formula, space group, case, method, remark, result, lab value
WAsI, P-6m2, -, rev-vdW-DF2, -, "near-Fermi-level density of states (DOS, window half-width ≈ 0.2 eV) 0.865 states/eV per atom", -
RhTa3O8, P2/m, -, vdW-DF2, "doubtful: the average over energy may be far from the value at the Fermi level itself, and can even change the other way", "near-Fermi-level density of states (DOS, window half-width ≈ 0.4 eV) 0.397 states/eV per atom", -
MnSbPO5, C2/m, -, PBE+U, -, total magnetic moment per atom 0.00 μB/atom, -
Ti5S8, C2/m, "(001) in-plane biaxial strain of +2.4%, no out-of-plane cell relaxation", r2SCAN meta-GGA, -, "near-Fermi-level density of states (DOS, window half-width ≈ 0.4 eV) 0.586 states/eV per atom; E(ε) − E(0) 10.09 meV atom⁻¹; half-trace of the in-plane stress tensor (compression negative) 3.814 GPa", -
3C-carborundum, F-43m, -, DFT (PBEsol), doubtful: it includes the strain energy of another functional's geometry, energy per atom referenced to the Cm structure -718.7 meV atom⁻¹, -
NiAl2, P-3m1, -, SevenNet-0 (machine-learned potential), without LO-TO splitting, ω_max(Γ) 394 cm-1, -
HfTi3Si3Ge, Pm, "(010) biaxial strain, ε = +3.6%", rSCAN, -, cell volume per atom 16.3 Å³/atom, -
Cd6S5Se, P-3m1, -, PET-OMAD-S (machine-learned potential), -, elastic constant C44 38.13 GPa, -
Sr2RuSnO6, I4/m, -, DFT-LDA, not the ground state, ΔEf -2.48 eV/atom, -
CoPdCuIn, F-43m, -, DFT (PBE), -, "near-Fermi-level density of states (DOS, window half-width ≈ 0.2 eV) 1.179 states/eV per atom; mean Fermi velocity ⟨vF⟩ 2.631 10⁵ m/s; degree of spin polarisation around EF -65.24 %; highest spin magnetic moment among all atomic sites 1.036 μB", -
In3ScO6, R3, -, mBJ, doubtful, orientationally averaged effective hole mass (harmonic average) 2.371 m0, -
SnSi3O8, P2/m, uniaxial strain ε = +1.5% along [001], DFT (PBEsol), without LO-TO splitting, ω_max(Γ) 910 cm-1, -
2H-tungsten(IV) selenide, P63/mmc, "(0001) biaxial strain, ε = +3%", DFT-LDA, -, cell volume per atom 20.4 Å³/atom, unstrained WSe2 (P63/mmc): volume = 20.15 Å³/atom (diffraction)
Rb2O6IBr, Cm, -, DFT (PBEsol), -, incompressibility 23 GPa, -
VAl3N, Pm-3m, in the unit cell of VFe3N, DFT (PBE), -, "average nearest-neighbor distance ⟨dNN⟩ 2.037 Å; ⟨dNN⟩ (Al site, 2-fold coordination) 1.881 Å", -
GeSi2C2Sn, Imm2, -, DFT (PBE), -, calculated band gap 0.00 eV, -